compound  space group  case  lab value  method  remark  result
KRbCl2  P4/mmm, #123  +1% uniaxial strain along [100]  -  MACE-MPA-0 (machine-learned potential)  -  strain-induced change in total energy 0.255 meV/atom; applied uniaxial stress (σ > 0 for tension) 0.235 GPa
Zr2SrBaO6  P4/mmm, #123  -  -  SCAN  doubtful: it includes the strain energy of another functional's geometry  relative energy E_rel (reference: Pmm2 structure) -0.71 meV/atom
Li2Co3TaO8  R-3m  -  -  TPSS  -  direction-averaged hole mass mh (harmonic mean) 2.636 m_e
TiZrPb2O6  P4mm, #99  -1% uniaxial strain along [110]  -  DFT (PBE)  -  average strain perpendicular to the loading direction 0.950 %
WMoN2  P-6m2, #187  +2.4% biaxial strain in the (10-10) plane  -  DFT (PBEsol)  -  c-axis lattice parameter 11.69 angstrom; theoretical density 12.34 g/cm3; average nearest-neighbor distance 2.162 angstrom; d_min(W–first shell) 2.142 angstrom; longest W bond length in the first coordination shell 2.221 angstrom; strain perpendicular to the (10-10) plane -1.498 %
SnSi4C5  R3m, #160  +4.5% shear strain between [1-100] and [0001]  -  DFT (PBE)  -  average electron effective mass 0.39 m_e
6H-GeC  P6_3mc, #186  started as P63mc  -  HSEsol  -  calculated energy gap 2.85 eV
Bi3SbTe6  -  sheet  -  HSE06@PBE  -  ionization potential 5.53 eV
Mn2HfSr3O9  P4mm, #99  -2.25% biaxial strain in the (001) plane, other dimensions held  -  PET-OMat-S (machine-learned potential)  -  strain-induced change in total energy 14.16 meV/atom; average of the two in-plane principal stresses (tension taken as positive) -8.203 GPa
Mg2Br3I  P3m1, #156  +3% uniaxial strain along [11-20]  -  PBE+D3(BJ)  without LO-TO splitting  top zone-centre optical mode 316 cm^-1
ZrAl2PbO6  P4/mmm, #123  on the lattice of BaAl2ZrO6  -  DFT (PBEsol)  -  average electron effective mass 0.67 m_e
Sn2ZnNa6  C2/m, #12  -  volume = 28.26 Å³/atom (293 K, diffraction)  DFT (PBEsol)  -  mean atomic volume 27.6 Å^3/atom